compound & symmetry & method & result & measured \\
\hline
NiLiTe$_{2}$ & R$\bar{3}$m, rhombohedral & PBEsol & E$_{f}$ -0.40 eV per atom & - \\
WC-type NbN & P-6m2 & HSE12 & calculated bandgap 0.00 eV & NbN (Fm-3m): band gap = 0 eV (a metal, no gap) \\
InMgCl$_{3}$ & Pm$\bar{3}$m, cubic & PBEsol & calculated bandgap 3.32 eV & - \\
Ti$_{5}$TaC$_{3}$ & R3, rhombohedral & PET-MAD-S 1.6 (machine-learned potential) & polycrystalline shear modulus in the Voigt-Reuss-Hill approximation 44.98 GPa; modulus of elasticity (Hill average) 123.2 GPa; elastic stiffness constant C$_{11}$ 331.2 GPa; elastic stiffness constant C$_{12}$ 76.66 GPa; elastic stiffness constant C$_{13}$ 64.43 GPa; elastic stiffness constant C$_{33}$ 340.8 GPa & - \\